Volume: calculated and measured

C20H19ClN2O (P1): experiment: 10.03 Å³/atom (296 K, diffraction) | calculated: r²SCAN+rVV10 9.35 Å³/atom
BaZrF6 (P21/c): experiment: 14.20 Å³/atom (diffraction) | calculated: r²SCAN+rVV10 13.85 Å³/atom; r2SCAN meta-GGA 14.19 Å³/atom
ludlockite PbFe4As10O22: experiment: 15.02 Å³/atom (diffraction) | calculated: r²SCAN+U+rVV10 14.74 Å³/atom
bixbyite In2O3: experiment: 12.94 Å³/atom (diffraction) | calculated: PBE0 13.02 Å³/atom; HSE06 hybrid DFT 13.03 Å³/atom; r2SCAN meta-GGA 13.1 Å³/atom